Calculated properties

1. RuTiSr₂O₆ (space group #87), -3% (110) biaxial strain: PBEsol theoretical E_gap 0.00 eV
2. NiAs-type PtSb: WC N(E) within ~0.2 eV of EF 0.458 states/eV per atom, mean Fermi speed 7.578 10⁵ m/s
3. Mo₃W₄N₇ (space group #187), +2.4% (112̄0) biaxial strain: CHGNet 0.3.0 (machine-learned potential) cell volume per atom 10.5 Å³ per atom
4. Co2PdNi (space group Cmmm): EAM (force field) (remark: without LO-TO splitting) highest-frequency Γ mode without LO–TO splitting 292 cm⁻¹
5. trigonal BaSi₂, [112̄0], [0001] shear strain component = +4.5%: MACE-MPA-0 (machine-learned potential) E_strained − E_unstrained 7.210 meV per atom, shear stress τ 2.008 GPa
6. As₄P₃I₃, 2D slab, biaxially strained in plane by +2%: PBE (remark: doubtful) ionization potential (IP) 5.42 eV
7. Hf₃GeO₈ (space group #65): PBE theoretical E_gap 1.28 eV
8. ordered Sn₀.₂₅Ge₀.₇₅Se (space group #6), +0.75% [010] uniaxial strain: GW (G₀W₀@PBE) theoretical E_gap 0.85 eV
9. ordered Ga₀.₅Al₀.₅P (space group #160), R3m ordered phase, 38% dissimilar pairs: GFN1-xTB (tight binding) energy difference ΔE with respect to the R3m arrangement having 25% dissimilar-atom pairs -8.618 meV per atom
10. galena (PbS): GW (G₀W₀@PBE) theoretical E_gap 0.81 eV [experiment: band gap 0.41 eV (powder, diffuse reflectance)]
11. Al₂Ga₂SbAs₃ (space group #42), P = 4 GPa: GFN1-xTB (tight binding) cell volume per atom 22.5 Å³ per atom
12. ordered Ge₀.₁₂₅Si₀.₈₇₅ (space group #6), -2.4% [001] uniaxial strain: PBEsol E_strained − E_unstrained 5.806 meV per atom, stress along the uniaxial loading direction (positive for tension) -3.690 GPa
13. Sn₂Ge₂SSe₇ (space group #8), +1% [001] uniaxial strain: PBE+D3(BJ) unit-cell parameter a 24.50 Å, cell length b 3.693 Å, c-axis lattice parameter 6.478 Å, density 5.664 g/cm3, mean nearest-neighbour distance 2.590 Å, shortest Sn–neighbor distance in the first coordination shell 2.602 Å
14. ordered TaGe₀.₅Sn₀.₅ (space group #187): PET-MAD-S 1.6 (machine-learned potential) (remark: without LO-TO splitting) highest-frequency Γ mode without LO–TO splitting 226 cm⁻¹
15. Mo₃WS₄Se₄ (space group #6), +2% (001) biaxial strain: rev-vdW-DF2 longest center-to-vertex distance in the S coordination polyhedron 2.440 Å, εzz (z normal to the (001) plane) -0.880 %
16. Mg5HgSTe2Se3 (space group Cm), -1.2% biaxial strain in the (100) plane: PBEsol longest center-to-vertex distance in the S coordination polyhedron 2.496 Å, εzz (z normal to the (100) plane) 1.424 %
17. NaCl-type SrTe: SCAN theoretical smallest valence-to-conduction band gap at the same k-point 2.879 eV [experiment: smallest direct gap 3.6 eV (optical spectroscopy)]
18. gamma-MoC: PBEsol (remark: without LO-TO splitting) highest-frequency Γ mode without LO–TO splitting 615 cm⁻¹
19. NbMoS4, sheet, on the lattice of NbMoSe4: RPBE WF 6.11 eV
20. Eu2Hg6Al3 (space group R-3c): PBE+U maximum site-projected spin moment 6.750 μB
21. Ni₉PtFeMn (space group #99): PBE magnetic moment 0.99 μB per atom
22. MoTiN (space group #109), -1.2% [100] uniaxial strain: PBEsol theoretical E_gap 0.00 eV
23. Sn₈AuPd (space group #21), -0.75% (001) biaxial strain: PBEsol cell volume per atom 23.8 Å³ per atom
24. δ-SnAu, -1% [112̄0] uniaxial strain: LAK N(E) within ~0.2 eV of EF 0.334 states/eV per atom, mean Fermi speed 11.60 10⁵ m/s, E_strained − E_unstrained 0.227 meV per atom, stress along the uniaxial loading direction (positive for tension) -0.279 GPa